DFT results

DFT-r2SCAN predicts that Y3Cu2 intermetallic (Cmmm, no. 65) has a bulk elastic modulus of 59 GPa.
DFT-r2SCAN predicts that La3Rh2In3 intermetallic (C2/m, no. 12) has a bulk elastic modulus of 65 GPa.
DFT-r2SCAN gives the yttrium silver chromium oxide YAgCr2O8 (I-4, no. 82) a bulk elastic modulus of 105 GPa.
DFT-r2SCAN gives Ti5Cr intermetallic (Cmmm, no. 65) a bulk elastic modulus of 105 GPa.
r2SCAN+rVV10 gives Ba4Ir intermetallic (Cmmm, no. 65) a bulk elastic modulus of 11 GPa.
DFT-r2SCAN predicts that the copper magnesium aluminum oxide CuMg30AlO32 (P4/mmm, no. 123) has a bulk elastic modulus of 168 GPa.
DFT-r2SCAN gives the erbium vanadium boride ErVB4 (Pbam, no. 55) a bulk elastic modulus of 221 GPa.
DFT-r2SCAN predicts that Ca2GeS4 (Ama2, no. 40) has a bulk elastic modulus of 40 GPa.
r2SCAN+U predicts that the titanium niobium oxide TiNb2O6 (C2, no. 5) has a bulk elastic modulus of 206 GPa.
DFT-r2SCAN predicts that the barium scandium oxide BaSc2O4 (Pnma, no. 62) has a bulk elastic modulus of 146 GPa.
DFT-r2SCAN predicts that Hf3MoRu2 intermetallic (P4/mmm, no. 123) has a bulk elastic modulus of 194 GPa.
DFT-r2SCAN gives Ba3Ag3In8 intermetallic (Immm, no. 71) a bulk elastic modulus of 42 GPa.
DFT-r2SCAN gives the indium aluminum sulfide InAl4S7 (Pmn21, no. 31) a bulk elastic modulus of 23 GPa.
r2SCAN+rVV10 gives the barium bismuth arsenide Ba2BiAs (Cmcm, no. 63) a bulk elastic modulus of 32 GPa.
DFT-r2SCAN gives the barium ruthenium oxide Ba2RuO3 (Immm, no. 71) a bulk elastic modulus of 97 GPa.
DFT-r2SCAN predicts that the samarium molybdenum carbide Sm2Mo2C3 (C2/m, no. 12) has a bulk elastic modulus of 159 GPa.
DFT-r2SCAN gives Mg4Pt2Au intermetallic (R-3m, no. 166) a bulk elastic modulus of 94 GPa.
DFT-r2SCAN predicts that the titanium germanide Ti5Ge (Cmmm, no. 65) has a bulk elastic modulus of 115 GPa.
DFT-r2SCAN gives iron platinum (Pmma, no. 51) a bulk elastic modulus of 212 GPa. As measured, FePt (P4/mmm) has a bulk modulus of 208.1 GPa (293 K, electromagnetic acoustic resonance).
r2SCAN+U predicts that BiFe2ScO6 (R3) has a bulk elastic modulus of 160 GPa.
DFT-r2SCAN predicts that Sc3Mg intermetallic (P4/mmm, no. 123) has a bulk elastic modulus of 52 GPa.
DFT-r2SCAN gives the sodium calcium gold oxide Na3Ca2AuO6 (C2/m, no. 12) a bulk elastic modulus of 80 GPa.
DFT-r2SCAN predicts that W2Mo8Cr (C2/m) has a bulk elastic modulus of 257 GPa.
DFT-r2SCAN predicts that Ca2YTaO6 (P21/c) has a bulk elastic modulus of 153 GPa.
DFT-r2SCAN predicts that CrRh6Al (P4/mmm) has a bulk elastic modulus of 238 GPa.
DFT-r2SCAN gives ZrVFe intermetallic (Imma, no. 74) a bulk elastic modulus of 121 GPa.
DFT-r2SCAN predicts that NbNi5 intermetallic (F-43m, no. 216) has a bulk elastic modulus of 229 GPa.
DFT-r2SCAN gives dimolybdenum carbide (P-3m1, no. 164) a bulk elastic modulus of 284 GPa. When Mo2C (Pbcn) is measured, the bulk modulus is 307 GPa (by high-pressure x-ray diffraction).
DFT-r2SCAN gives TiV4W3 (P4/mmm) a bulk elastic modulus of 214 GPa.
DFT-r2SCAN predicts that Mn7GeN2 (P4/mmm) has a bulk elastic modulus of 108 GPa.
DFT-r2SCAN predicts that VPd intermetallic (P4/mmm, no. 123) has a bulk elastic modulus of 146 GPa.
DFT-r2SCAN predicts that Ti4Rh2In5 intermetallic (P2/m, no. 10) has a bulk elastic modulus of 108 GPa.